First-principles data

triclinic Sc5Zr4N10 [P-1, No. 2] was studied in r²SCAN, where its bulk modulus equals 209 GPa.
cubic AgPt2Se4 [Fd-3m, No. 227] was studied in r2SCAN+rVV10, where its bulk modulus equals 88 GPa.
orthorhombic GdNi2Hg [Pmma, No. 51] was studied in r²SCAN, where its bulk modulus equals 104 GPa.
MgZr6Sn [P-6m2] was studied in GGA-PBEsol, where its bulk modulus equals 99 GPa.
Within r2SCAN+rVV10, tetragonal ditungsten nitride [I4_1/amd, No. 141] is found to have a bulk modulus of 374 GPa.
orthorhombic BaPr2NiO5 [Immm, No. 71] was studied in r2SCAN+U+rVV10, where its bulk modulus equals 132 GPa.
Within r²SCAN, hexagonal Sc12ZrAl3 [P-6m2, No. 187] is found to have a bulk modulus of 65 GPa.
rhombohedral RuRh36Sn23 [R3, No. 146] was studied in r²SCAN, where its bulk modulus equals 162 GPa.
Within r²SCAN, tetragonal Mg2Ni4C [I4_1/amd, No. 141] is found to have a bulk modulus of 143 GPa.
monoclinic BaAs2Se4 [P2_1/c, No. 14] was studied in r2SCAN+rVV10, where its bulk modulus equals 27 GPa.
Within r²SCAN, monoclinic Ba2Rh2Sn [C2/c, No. 15] is found to have a bulk modulus of 58 GPa.
monoclinic LiSbSe2 [C2/c, No. 15] was studied in r2SCAN+rVV10, where its bulk modulus equals 27 GPa.
Within r2SCAN+rVV10, monoclinic Hg3TeS2 [Cc, No. 9] is found to have a bulk modulus of 54 GPa.
Within r²SCAN, monoclinic LaAsO3 [P2_1/m, No. 11] is found to have a bulk modulus of 107 GPa.
Within r²SCAN, Y7RhPd40Sn8 [I4/mmm] is found to have a bulk modulus of 138 GPa.
Within r²SCAN, monoclinic SrAlSiN3 [Cc, No. 9] is found to have a bulk modulus of 172 GPa.
CaMgPt2P2 [P-3m1] was studied in r²SCAN, where its bulk modulus equals 105 GPa.
Within r²SCAN, orthorhombic Bi3GaS6 [Cmc2_1, No. 36] is found to have a bulk modulus of 51 GPa.
monoclinic SrMg11Pt [C2/m, No. 12] was studied in r²SCAN, where its bulk modulus equals 43 GPa.
Cu3SbSe4 [I-42m] was studied in r2SCAN+rVV10, where its bulk modulus equals 69 GPa.
hexagonal ErNiIn [P-62m, No. 189] was studied in GGA-PBEsol, where its bulk modulus equals 100 GPa.
Within r²SCAN, orthorhombic GaAl2N3 [Cmc2_1, No. 36] is found to have a bulk modulus of 206 GPa.
rhombohedral NaBiSe2 [R-3m, No. 166] was studied in r²SCAN, where its bulk modulus equals 38 GPa.
trigonal SrTiTeO6 [P-31c, No. 163] was studied in r²SCAN, where its bulk modulus equals 103 GPa.
Within r²SCAN, monoclinic Na2ZnSnS4 [Pc, No. 7] is found to have a bulk modulus of 34 GPa.
Within r²SCAN, monoclinic Fe4Pt5Zn [C2/m, No. 12] is found to have a bulk modulus of 207 GPa.
chalcopyrite zinc germanium diphosphide was studied in r²SCAN, where its bulk modulus equals 84 GPa. In experiments on it, the bulk modulus is 79 GPa (energy-dispersive x-ray diffraction in a diamond anvil cell).
Within r²SCAN, rhombohedral Ra4ZrO6 [R-3c, No. 167] is found to have a bulk modulus of 75 GPa.
Within r2SCAN+rVV10, tetragonal DyAgTe2 [P-42_1m, No. 113] is found to have a bulk modulus of 48 GPa.
Within r²SCAN, tetragonal Th2Cu2Sn [P4/mbm, No. 127] is found to have a bulk modulus of 91 GPa.
triclinic Ni2Pd13 [P-1, No. 2] was studied in r²SCAN, where its bulk modulus equals 181 GPa.
Chevrel-phase TlMo6Se8 was studied in r²SCAN, where its bulk modulus equals 45 GPa.